Calculated properties

Formula & Space group & System & Method & Remark & Result & experiment \\
\hline
C₂H₇N₃S₂ & P-1 & under 2 GPa pressure & PBEsol+D3 & doubtful & harmonic average of the effective mass of holes over crystal directions 3.579 mₑ & - \\
USiS & P4/nmm & +0.8% biaxial strain in the (001) plane & LDA & - & atomic volume 17.9 A^3/atom & unstrained USiS (P4/nmm): volume 19.59 Å³/atom (diffraction) \\
K₂NbBr₂I₄ & I4/mmm & - & HSE & doubtful: a missing or small moment may come from starting with too little spin, or none & calculated VBM–CBM gap 0.00 eV & - \\
MgZn3Hg2S6 & P1 & - & PBEsol0 & - & atomic volume 21.5 A^3/atom & - \\
Sc₂CoNiZn₂ & Pmna & - & WC & doubtful: it includes the strain energy of another functional's geometry & ΔEf -0.40 eV/atom & - \\
InSiTe₃ & P-31m & - & r²SCAN+D3(BJ) & - & ΔEf -0.30 eV/atom & - \\
W2V2STe7 & P3m1 & - & rev-vdW-DF2 & - & atomic volume 24.2 A^3/atom & - \\
As₆WO₁₂ & R-3 & - & GGA-PBEsol & - & ΔEf -1.45 eV/atom & - \\